Calculations on K2NiF4-type Sr₂MoO₄ with r2SCAN yield a density of states within about 0.2 eV of the Fermi energy of 0.331 states/eV per atom.
Calculations on Rb2Te [Fm-3m] with HSE06 yield a calculated smallest valence-to-conduction band gap at the same k-point of 3.151 eV.
Calculations on V₃Sb₂ [R3̄m] ((0001) biaxial strain, ε∥ = +2%, ε⊥ = 0) with PBEsol yield a density of states within about 0.2 eV of the Fermi energy of 0.868 states/eV per atom.
With PBE, we obtain for wurtzite GaP [P6₃mc] (remark: doubtful) an ε(0) of 12.5. As measured, GaP (zincblende, F-43m) has a static permittivity of 11.1 (298 K).
Calculations on scheelite-type TlTcO₄ with RPBE yield a calculated smallest valence-to-conduction band gap at the same k-point of 2.324 eV.
With PBE, we obtain for YScInN₃ [P3m1] ([112̄0], [11̄00] shear strain component = +4.5%) an electron effective mass m* of 0.46 m₀.
Calculations on Ga₆AlP₃As₄ [R3m] (-3% axial strain in the [112̄0] direction) with PET-OMat-S (machine-learned potential) yield an elastic strain energy of 7.253 meV/atom and a uniaxial stress (+ tensile, − compressive) of -3.540 GPa.
With PET-OMat-S (machine-learned potential), we obtain for Pb₇S₄Se₃ [R3̄m] (ordered R3̄m structure with 29% unlike-atom pairs) a formation energy of -0.56 eV atom⁻¹.
Calculations on C₃Si₅ [Pm] with PET-OMAD-S (machine-learned potential) yield a formation energy of 0.13 eV atom⁻¹.
With SevenNet-0 (machine-learned potential), we obtain for FePtNi₆ [P4/mmm] a compression modulus of 211 GPa.
Calculations on Sn₂PbSeTe₂ [P3m1] with PBEsol yield a cell volume per atom of 30.2 Å^3/atom.
Calculations on hcp Cd with r2SCAN yield a cell volume per atom of 22.0 Å^3/atom. Measurements on it find a volume of 21.59 Å³/atom (diffraction).
With PET-OMat-S (machine-learned potential), we obtain for AuCoSn₂ [Pmma] a compression modulus of 90 GPa.
With PBE, we obtain for Sc₃FeBC₃ [Cm] a formation energy of -0.46 eV atom⁻¹.
With r2SCAN+D3(BJ), we obtain for a sheet of In6Se5S (+1% uniaxial strain along a shortest lattice vector) an elastic strain energy of 0.583 meV/atom and a uniaxial stress as force per unit width (positive for tension) of 0.536 N/m.
Calculations on Ni₃Cu₂Al₅ [P4/mmm] (+1.5% axial strain in the [110] direction) with PBE (remark: doubtful: the k-mesh, or the interpolation on it, may be too coarse) yield a density of states within about 0.2 eV of the Fermi energy of 0.273 states/eV per atom.